{"formula": "Zr4NiPd3Sn4", "sg": "#215", "xc": "GGA-PBE", "computed band gap [eV]": 0.33}
{"formula": "ordered Cs0.25K0.75", "sg": "#123", "case": "(110)-oriented surface, 7.6 Å thick layer", "xc": "GGA-PBEsol", "computed band gap [eV]": 0.00}
{"formula": "WTiO4", "sg": "#113", "xc": "r²SCAN", "computed band gap [eV]": 0.51}
{"formula": "stishovite (SiO2)", "sg": "#136", "case": "(101)-oriented surface, 6.8 Å thick layer", "xc": "HSE06@PBE", "computed band gap [eV]": 6.37, "measured": "bulk SiO2 (P42/mnm): optical gap 8.75 eV (single crystal, 290 K, optical absorption threshold)"}
{"formula": "MgZnTe2", "sg": "P3m1", "case": "(11-20) surface, 4.4 Å film", "xc": "PBE+D3", "computed band gap [eV]": 3.06}
{"formula": "rock-salt PbS", "xc": "WC", "computed band gap [eV]": 0.41, "measured": "band gap 0.4 eV (galena)"}
{"formula": "ordered Ga0.25Al0.75As", "sg": "#38", "xc": "r²SCAN", "computed band gap [eV]": 1.56, "measured": "Ga0.25Al0.75As (alloy, F-43m): band gap 2.0 eV (300 K, indirect, Schottky barrier photoresponse)"}
{"formula": "SnSi3", "sg": "R3m", "case": "(11-20) surface, 10.2 Å film, hydrogen-capped", "xc": "HSE06", "computed band gap [eV]": 1.63}
{"formula": "GaAl3B2P6", "sg": "#8", "xc": "HSE03", "computed band gap [eV]": 1.24}
{"formula": "ZnI2", "sg": "#137", "case": "isolated sheet, 3L", "xc": "HSE06@PBE", "computed band gap [eV]": 3.50, "measured": "bulk ZnI2 (I41/acd): band gap 4.75 eV"}
{"formula": "orthorhombic BaCl2", "xc": "HSE06@PBE", "computed band gap [eV]": 6.32}
{"formula": "LiAg", "sg": "#123", "xc": "r2SCAN+rVV10", "computed band gap [eV]": 0.00}
{"formula": "GaAlN2", "sg": "P4/mmm", "case": "(110) surface, 8.3 Å film", "xc": "HSE06@PBE", "computed band gap [eV]": 2.07}
{"formula": "ordered Si0.625Ge0.375", "sg": "#215", "xc": "GGA-PBEsol", "computed band gap [eV]": 0.39}
{"formula": "bulk Janus 3R-MoSSe", "xc": "GGA-PBE", "computed band gap [eV]": 0.70, "measured": "MoSSe (P3m1): optical gap 1.78 eV (film, 1 layer, 0 K, photoluminescence of the neutral exciton)"}
{"formula": "NbGe2", "sg": "#180", "case": "(0001)-oriented surface, 11.4 Å thick layer", "xc": "PBE+rVV10L", "computed band gap [eV]": 0.00, "measured": "bulk NbGe2 (P6222): band gap 0 eV (a metal, no gap)"}
{"formula": "Zr2S2TeSe", "case": "isolated sheet", "xc": "HSE06", "computed band gap [eV]": 0.63}
{"formula": "rock-salt MnO", "case": "(001)-oriented surface, 11.1 Å thick layer", "xc": "LDA", "remark": "not the ground state", "computed band gap [eV]": 0.00, "measured": "bulk MnO (manganosite, Fm-3m): band gap 3.6 eV"}
{"formula": "NaLi3AgCl3Br2", "sg": "#44", "xc": "GGA-PBEsol", "computed band gap [eV]": 2.86}
{"formula": "AlAs", "case": "(110)-oriented surface, 14.2 Å thick layer", "xc": "LDA", "computed band gap [eV]": 0.82, "measured": "bulk AlAs (F-43m): band gap 2.17 eV (300 K, indirect)"}
{"formula": "GeCrTe3", "sg": "#148", "xc": "rev-vdW-DF2", "computed band gap [eV]": 0.17, "measured": "band gap 0.6 eV (indirect, approximate)"}
{"formula": "SnPtS2Se2", "sg": "#12", "case": "isolated sheet, 1L", "xc": "PBE+D3(BJ)", "computed band gap [eV]": 1.21}
{"formula": "SnSi2Ge3N8", "sg": "#6", "xc": "HSE06@PBE", "computed band gap [eV]": 3.67}
{"formula": "MgZnSi2O6", "sg": "R3", "xc": "HSE06", "computed band gap [eV]": 6.25}
{"formula": "CsCNS", "sg": "#62", "case": "(100)-oriented surface, 4.0 Å thick layer", "xc": "rev-vdW-DF2", "computed band gap [eV]": 3.91}
{"formula": "In4Ga2TeSe5", "sg": "#8", "case": "isolated sheet, 1L", "xc": "HSE06@PBE", "computed band gap [eV]": 1.83}
{"formula": "CaCdAsI", "sg": "#25", "xc": "PBE0@PBE", "computed band gap [eV]": 2.37}
{"formula": "InAlO3", "sg": "#161", "xc": "GLLB-SC", "computed band gap [eV]": 4.62}
{"formula": "K2NiF4-type Cs2CdCl4", "case": "(100)-oriented surface, 5.4 Å thick layer", "xc": "HSE06", "computed band gap [eV]": 4.83, "measured": "Cs2CdCl4 (Ruddlesden-Popper n=1, I4/mmm): optical gap 4.91 eV (nanostructure, 11 nm, diffuse reflectance UV-vis)"}
{"formula": "Ga4AlAsPSb3", "sg": "P1", "xc": "r²SCAN", "computed band gap [eV]": 0.83}
{"formula": "LaLuZr2O7", "sg": "Imma", "xc": "PBE0", "computed band gap [eV]": 5.35}
{"formula": "PdNi3Si4", "sg": "#11", "case": "(010)-oriented surface, 5.1 Å thick layer", "xc": "GGA-PBE", "computed band gap [eV]": 0.00}